Computed values

AlPdNiIn (F-43m) / HSE (remark: without LO-TO splitting) / highest phonon wavenumber at q = 0 (without LO–TO splitting): 227 cm^-1
MoRu4Co (R3, no. 146) / PET-OMat-S (machine-learned potential) (remark: without LO-TO splitting) / highest phonon wavenumber at q = 0 (without LO–TO splitting): 230 cm^-1
Si2Te (Cmcm), at 2 GPa / rVV10 (remark: without LO-TO splitting) / highest phonon wavenumber at q = 0 (without LO–TO splitting): 484 cm^-1
ZrNi2Si2 (I4/mmm, no. 139), (110) plane strained biaxially by -0.75% / PET-OMat-S (machine-learned potential) (remark: without LO-TO splitting) / highest phonon wavenumber at q = 0 (without LO–TO splitting): 502 cm^-1
LaGaGe (P6/mmm, no. 191) / MACE-MPA-0 (machine-learned potential) (remark: without LO-TO splitting) / highest phonon wavenumber at q = 0 (without LO–TO splitting): 219 cm^-1
CdHgS2 (R3m, no. 160), under 4.5 GPa pressure / HISS (remark: without LO-TO splitting) / highest phonon wavenumber at q = 0 (without LO–TO splitting): 333 cm^-1
Sr2MnPbTe4 (P2/m, no. 10) / PET-OMat-S (machine-learned potential) (remark: without LO-TO splitting) / highest phonon wavenumber at q = 0 (without LO–TO splitting): 139 cm^-1
Cd3SeTe2 (P3m1, no. 156) / r²SCAN (remark: without LO-TO splitting) / highest phonon wavenumber at q = 0 (without LO–TO splitting): 179 cm^-1
CaLa2VO6 (R-3) / r²SCAN (remark: without LO-TO splitting) / highest phonon wavenumber at q = 0 (without LO–TO splitting): 692 cm^-1
B1 TiC, ε = +1.5% along [001], all other strain components zero / GFN1-xTB (tight binding) (remark: without LO-TO splitting) / highest phonon wavenumber at q = 0 (without LO–TO splitting): 378 cm^-1
LuPO4 (P4/nbm, no. 125) / HSE (remark: without LO-TO splitting) / highest phonon wavenumber at q = 0 (without LO–TO splitting): 1023 cm^-1 [measured: LuPO4 (I41/amd): highest zone-centre phonon = 1069 cm⁻¹ (single crystal, polarized micro-Raman at room temperature)]
YNbO4 (F-43m, no. 216) / r²SCAN (remark: without LO-TO splitting) / highest phonon wavenumber at q = 0 (without LO–TO splitting): 957 cm^-1 [measured: YNbO4 (M fergusonite (monoclinic), C2/c): highest zone-centre phonon = 815 cm⁻¹ (powder, Raman-active modes only, Raman spectroscopy)]
γ-MoC (P-6m2, no. 187), +3% biaxial (10-10) strain at constant perpendicular cell length / r²SCAN (remark: without LO-TO splitting) / highest phonon wavenumber at q = 0 (without LO–TO splitting): 547 cm^-1
Ag2CdGeSe2Te2 (C2), +1% uniaxial strain along [010], other dimensions held / GGA-PBEsol (remark: without LO-TO splitting) / highest phonon wavenumber at q = 0 (without LO–TO splitting): 244 cm^-1
PbS2 (Fd-3m, no. 227) / optPBE-vdW (remark: without LO-TO splitting) / highest phonon wavenumber at q = 0 (without LO–TO splitting): 256 cm^-1
Mg2HgZn2O5 (R3m, no. 160), under 12 GPa pressure / CHGNet 0.3.0+D3(BJ) (machine-learned potential) (remark: without LO-TO splitting) / highest phonon wavenumber at q = 0 (without LO–TO splitting): 640 cm^-1
ZrTiSi2O8 (C222, no. 21) / r²SCAN (remark: without LO-TO splitting) / highest phonon wavenumber at q = 0 (without LO–TO splitting): 903 cm^-1
Na2HOCl (P2_1/m, no. 11) / MACE-MPA-0 (machine-learned potential) (remark: without LO-TO splitting) / highest phonon wavenumber at q = 0 (without LO–TO splitting): 3628 cm^-1
Ba2Y2LiAg3 (I4mm, no. 107) / MACE-MPA-0 (machine-learned potential) (remark: without LO-TO splitting) / highest phonon wavenumber at q = 0 (without LO–TO splitting): 279 cm^-1
MgZnIn2F6 (Fm-3m, no. 225) / HSE (remark: without LO-TO splitting) / highest phonon wavenumber at q = 0 (without LO–TO splitting): 455 cm^-1
LaPtBi2 (P4/nmm, no. 129) / r²SCAN (remark: without LO-TO splitting) / highest phonon wavenumber at q = 0 (without LO–TO splitting): 123 cm^-1
Pb4Se2STe (Cm) / r²SCAN (remark: without LO-TO splitting) / highest phonon wavenumber at q = 0 (without LO–TO splitting): 170 cm^-1
YCuTe2O8 (P-1, no. 2), in the YCuW2O8 lattice / GGA-PBEsol (remark: without LO-TO splitting) / highest phonon wavenumber at q = 0 (without LO–TO splitting): 761 cm^-1
Pd4Ni (Immm, no. 71), in the Rh4Ni lattice / MACE-MPA-0 (machine-learned potential) (remark: without LO-TO splitting) / highest phonon wavenumber at q = 0 (without LO–TO splitting): 230 cm^-1